RPBE predicts that tetragonal intermetallic Hf2Au (I4/mmm, No. 139) has an a of 3.273 Å and a c of 11.843 Å. When it is measured, a = 3.231, c = 11.606 Å (diffraction).

r2SCAN-L gives orthorhombic MgB4 (magnesium boride) (Pnma, No. 62) an a of 5.514 Å, a b-axis lattice constant of 4.384 Å and a c of 7.328 Å. In the lab, it shows a = 5.464, b = 4.428, c = 7.472 Å (diffraction, on the paper's own axes).

GGA-PBE predicts that NdPO4 (P21/c) has an a of 6.455 Å, a b-axis lattice constant of 7.053 Å, a c of 8.209 Å and a beta of 125.76 degrees. Experimentally, it has b = 6.95 Å (diffraction, on the paper's own axes).

DFT-LDA gives C15 CaAl2 (Fd-3m, No. 227) an a of 7.851 Å. Experimentally, it has a = 8.038 Å (Cu2Mg type).

LAK predicts that Li2CdGeS4 (Pmn21) has an a of 7.874 Å, a b-axis lattice constant of 6.867 Å and a c of 6.452 Å. In experiments on it, a = 7.737, b = 6.85, c = 6.369 Å (single crystal, 295 K, single-crystal X-ray diffraction, on the paper's own axes).

revPBE+D3 gives rhombohedral Bi2Te3 (R-3m) an a of 4.352 Å and a c of 30.057 Å. Experimentally, Bi2Te3 (R-3m) has a = 4.38, c = 30.36 Å (trigonal, layered).

PBE0 gives B1 BaO an a of 5.531 Å. Measurements on it find a = 5.539 Å (NaCl type, 298 K).

r²SCAN predicts that Be2C (Fm-3m) has an a of 4.327 Å. In experiments on it, a = 4.34 Å (CaF2 type).

DFT-LDA predicts that orthorhombic InVO4 (indium vanadium oxide) (Cmcm, No. 63) has an a of 5.688 Å, a b-axis lattice constant of 8.412 Å and a c of 6.563 Å. In the lab, it shows a = 5.733, b = 8.501, c = 6.559 Å (powder XRD, on the paper's own axes).

HSE predicts that cubic intermetallic YbIn3 (Pm-3m, No. 221) has an a of 4.682 Å. In the lab, it shows a = 4.611 Å (diffraction).

SCAN predicts that orthorhombic BaSn2S5 (barium tin sulfide) (Pccn, No. 56) has an a of 6.692 Å, a b-axis lattice constant of 10.725 Å and a c of 11.536 Å. Measurements on it find a = 6.674, b = 10.607, c = 11.394 Å (293 K, diffraction, on the paper's own axes).

rVV10 predicts that orthorhombic HgCl2 (mercury chloride) (Pnma, No. 62) has an a of 12.670 Å, a b-axis lattice constant of 5.956 Å and a c of 4.299 Å. Experiment gives HgCl2 (Pnma) a = 12.735, b = 5.963, c = 4.325 Å (diffraction, on the paper's own axes).

HSEsol gives orthorhombic RbY(TeO3)2 (Pnma, No. 62) an a of 13.620 Å, a b-axis lattice constant of 6.009 Å and a c of 8.618 Å. Experimentally, RbY(TeO3)2 (Pnma) has a = 13.728, b = 6.041, c = 8.632 Å (298 K, diffraction, on the paper's own axes).

BLYP gives C15 ZrFe2 (Fd-3m) an a of 7.112 Å. Experiment gives ZrFe2 (Fd-3m) a = 7.06 Å.

GGA-PBE predicts that wittichenite BiCu3S3 has an a of 6.898 Å, a b-axis lattice constant of 7.720 Å and a c of 10.398 Å. In experiments on it, a = 6.706 Å (300 K, powder XRD, on the paper's own axes).

optB88-vdW gives β-MnS an a of 5.464 Å. Measurements on it find a = 5.6 Å (β, cF8).

rVV10 gives Ti2AlN MAX phase an a of 3.002 Å and a c of 13.663 Å. Measurements on it find a = 2.98, c = 13.61 Å (MAX phase).

vdW-DF2 gives cubic BN an a of 3.658 Å. When BN (F-43m) is measured, a = 3.615 Å (zincblende, 298 K).

r2SCAN+D3 predicts that monoclinic Cs3Nb2AsSe11 (Cc, No. 9) has an a of 15.297 Å, a b-axis lattice constant of 13.802 Å, a c of 10.233 Å and a beta of 98.37 degrees.

r2SCAN+D4 gives orthorhombic Tl3PS4 (Pnma, No. 62) an a of 8.833 Å, a b-axis lattice constant of 10.912 Å and a c of 9.076 Å. When Tl3PS4 (Pnma) is measured, a = 8.733, b = 10.849, c = 8.959 Å (diffraction, on the paper's own axes).

PBE+D3 gives hexagonal W5B21 (tungsten boride) (P63/m, No. 176) an a of 8.936 Å and a c of 6.316 Å.

r2SCAN+rVV10 predicts that monoclinic KSb5S8 (Pc, No. 7) has an a of 8.183 Å, a b-axis lattice constant of 19.437 Å, a c of 12.074 Å and a beta of 131.16 degrees.

HSE06+D3 predicts that PbCl2-type ThS2 has an a of 7.170 Å, a b-axis lattice constant of 4.213 Å and a c of 8.520 Å. When ThS2 (Pnma) is measured, a = 7.263, b = 4.267, c = 8.617 Å (diffraction, on the paper's own axes).

r²SCAN gives EuTiO3 (Pm-3m) an a of 3.898 Å. Experimentally, it has a = 3.905 Å (cubic perovskite).

optB88-vdW gives SbSeI (Pnma) an a of 8.837 Å, a b-axis lattice constant of 4.176 Å and a c of 10.653 Å. Experiment gives SbSeI (Pnma) a = 8.698, b = 4.127, c = 10.412 Å (diffraction, on the paper's own axes).

r2SCAN+rVV10 predicts that hexagonal Laves phase HfAl2 has an a of 5.223 Å and a c of 8.628 Å. As measured, it has a = 5.241, c = 8.674 Å (powder X-ray diffraction).

DFT-LDA gives hexagonal Ta4AlC3 (tantalum aluminum carbide) (P63/mmc, No. 194) an a of 3.058 Å and a c of 24.315 Å. In experiments on it, a = 3.11, c = 24.12 Å (α (413 MAX phase)).

r2SCAN+D3 predicts that monoclinic BeAl6O10 (beryllium aluminum oxide) (P21/c, No. 14) has an a of 8.896 Å, a b-axis lattice constant of 13.777 Å, a c of 9.524 Å and a beta of 90.03 degrees.

PBE+U predicts that orthorhombic LaFeO3 (Pnma) has an a of 5.666 Å, a b-axis lattice constant of 7.927 Å and a c of 5.582 Å. Experimentally, it has a = 5.56, b = 7.845, c = 5.544 Å (powder, X-ray diffraction, on the paper's own axes).

optB88-vdW gives hexagonal Zn2Mo3O8 (zinc molybdenum oxide) (P63mc, No. 186) an a of 5.805 Å and a c of 9.981 Å. Experiment gives it a = 5.782, c = 9.934 Å (293 K, diffraction).

rVV10 predicts that zinc-blende BeS (F-43m, No. 216) has an a of 4.887 Å. When it is measured, a = 4.86 Å (sphalerite, powder).

r2SCAN0 predicts that monoclinic CuO (C2/c, No. 15) has an a of 4.557 Å, a b-axis lattice constant of 3.519 Å, a c of 5.125 Å and a beta of 97.19 degrees. In experiments on CuO (C2/c), a = 4.684, b = 3.423, c = 5.129 Å (monoclinic tenorite, 300 K, X-ray diffraction, on the paper's own axes).